InRhF6 [C2/m] was studied in LDA (remark: doubtful: it includes the strain energy of another functional's geometry), where its heat of formation equals -2.1 eV atom⁻¹.
The Ga_{Ge} defect (site 2 of 2) in rhombohedral ordered GeZr0.5Ti0.5O3 [R3m, #160] (1 in 6) was studied in DD-RSH-CAM, where its calculated widest band gap in the vicinity of the Fermi level equals 2.025 eV, its calculated energy gap between occupied and unoccupied states equals 2.025 eV, its total spin magnetic moment of the cell equals 1 μ_B and its maximum atom-resolved spin moment equals 0.443 μ_B.
Within HSE06, a neutral In vacancy in Ba3In3Ga2 [P63/mmc] (32-atom cell) is found to have a mean density of states in a window of roughly ±0.4 eV centred on E_F of 0.423 states/eV per atom.
Within PBEsol, hexagonal NbSc2B6 [P6/mmm, #191] is found to have a heat of formation of -1.0 eV atom⁻¹.
Within PBEsol+DMFT, orthorhombic Ni4Mn2PtFe [Amm2, #38] is found to have a largest lasting magnetic moment of any d shell in the paramagnetic regime of 3.432 μ_B and a highest instantaneous on-site magnetic moment of the d electrons of 3.621 μ_B.
Experiment gives InAgTe2 (I-42d) a bulk modulus of 34.01 GPa (powder). chalcopyrite InAgTe2 was studied in SOGGA, where its compression modulus equals 46 GPa.
The Mo_{Ti}⁰ defect in orthorhombic TaMo2TiSi4 [Pmm2, #25] (32-atom cell) was studied in rSCAN, where its mean density of states in a window of roughly ±0.4 eV centred on E_F equals 0.480 states/eV per atom.
Experiment gives bulk GaAgTe2 (I-42d) a band gap of 1.32 eV. the (11-20) rhombohedral GaAgTe2 surface [R3m, #160] (8.9 Å film) was studied in HISS+SOC, where its calculated min. direct gap equals 1.530 eV.
Within PBEsol, the V_{Cu}⁰ defect in tetragonal GaCuPd6 [P4/mmm, #123] (32-atom cell, from the pure elements) is found to have a defect formation enthalpy ΔH_f of 1.6 eV.
Within PBEsol, the (100) tetragonal ScAsTe surface [P4/nmm, #129] (5.8 Å film) is found to have an E_surf of 1.1 J/m^2.
the (001) orthorhombic Ti2NiO5 surface [Cmcm, #63] (9.8 Å film) was studied in SevenNet-l3i5 (machine-learned potential), where its E_surf equals 1.1 J/m^2.
Within PBEsol, Sc substituting for Ir in IrGe4 [P3121] (16.7% Sc) is found to have a mean density of states in a window of roughly ±0.4 eV centred on E_F of 0.320 states/eV per atom.
the (110) tetragonal La2Mg3Sr surface [P4/mmm, #123] (8.4 Å film) was studied in HSE06, where its calculated band gap equals 0.0 eV.
A sheet of Mo2VSe5Te was studied in r2SCAN (remark: doubtful), where its VBM depth below vacuum equals 5.6 eV.
In experiments on bulk HfPbO3 (perovskite, Pbam), the band gap is 3.4 eV (optical measurement). the (110) monoclinic HfPbO3 surface [C2/m, #12] (7.5 Å film) was studied in HSE06, where its calculated min. direct gap equals 4.130 eV.
The P_{S} defect in hexagonal ordered MoS0.5SeTe0.5 [P-6m2, #187] (25% P) was studied in CAM-B3LYP (remark: doubtful: a missing or small moment may come from starting with too little spin, or none), where its calculated energy gap between occupied and unoccupied states equals 0.000 eV, its total spin magnetic moment of the cell equals 0.000 μ_B and its maximum atom-resolved spin moment equals 0.000 μ_B.
Sr3LaIn4 [P4/mmm] was studied in SevenNet-0 (machine-learned potential), where its volume per atom equals 33 Å3/atom.
Within PBEsol, the (10-10) hexagonal Zn6La2Ge3 surface [P-62m, #189] (6.6 Å film) (remark: doubtful) is found to have a mean density of states in a window of roughly ±0.2 eV centred on E_F of 0.398 states/eV per atom.
Within r2SCAN, the V_{Te}⁰ defect (site 2 of 7) in triclinic Zn4Cd3Te7 [P1, #1] (42-atom cell) is found to have a mean outward displacement of first-shell atoms from the defect site of -0.132 Å and a largest displacement of a host atom of 0.963 Å.
Within PET-OMAD-S (machine-learned potential), Mg substituting for Cu in L12 AuCu3 [Pm-3m] (1 in 24) is found to have a substitution energy E_sub of -0.6 eV.
CaIrO3 [R-3] was studied in r2SCAN, where its cell length a equals 5.455 Å, its lattice parameter c equals 14.71 Å, its density equals 7.369 g/cc, its average nearest-neighbor distance ⟨d_NN⟩ equals 2.062 Å and its minimum nearest-neighbour distance equals 2.012 Å.
Se substituting for Te (4-fold site) in ZrTiTe3 [P-1] (1 in 18) was studied in AM05 (remark: doubtful: it includes the strain energy of another functional's geometry), where its substitution energy E_sub equals -0.7 eV.
Within HSE06, the Zn_{Ta} defect in cubic perovskite TaKO3 (1 in 8) (remark: doubtful) is found to have a total spin magnetic moment of the cell of 0.250 μ_B and a maximum atom-resolved spin moment of 0.025 μ_B.
Within HISS, the (100) orthorhombic ordered In0.6Ga0.4As0.6Sb0.4 surface [Imm2, #44] (4.3 Å film) is found to have an electron affinity (EA) of 3.8 eV.
the (110) tetragonal Al5FeRu4 surface [P4/mmm, #123] (4.2 Å film) was studied in PBEsol, where its E_vac − E_F equals 4.7 eV.
The Cu_{i}⁰ defect in trigonal VNbI6 [P-31m, #162] (24-atom cell, from the pure elements) was studied in r²SCAN+D3(BJ) (remark: doubtful: the run may have ended in a false, metastable or unconverged electronic or spin state), where its defect formation enthalpy ΔH_f equals 1.2 eV.
Within PET-OMat-S (machine-learned potential), monoclinic NbTl2CsTe3Se [Cm, #8] is found to have a compression modulus of 13 GPa.
Within r2SCAN, the V_{Te}⁰ defect in hexagonal PtTi6Te2 [P-62m, #189] (27-atom cell) is found to have a mean density of states in a window of roughly ±0.4 eV centred on E_F of 0.978 states/eV per atom.
Within r2SCAN, the Sb_{P} defect in monoclinic BeGePAs [Cc, #9] (1 in 8) is found to have a cell length a of 7.545 Å, a unit-cell edge length b of 7.556 Å, a lattice parameter c of 6.543 Å, an average distance from the impurity site to the 4 nearest atoms of 2.467 Å and a lattice volume change on a per-atom basis of 2.534 %.
tetragonal IrSr5Ba4 [I4/mmm, #139] was studied in HSE06, where its mean density of states in a window of roughly ±0.4 eV centred on E_F equals 0.885 states/eV per atom.
The Cu_{Ag} defect in orthorhombic AgAu3 [Cmmm, #65] (1 in 8) was studied in SevenNet-0 (machine-learned potential), where its substitution energy E_sub equals 0.2 eV.
the (110) tetragonal Au2IrMg3 surface [P4/mmm, #123] (11.0 Å film) was studied in r2SCAN, where its E_surf equals 1.3 J/m^2.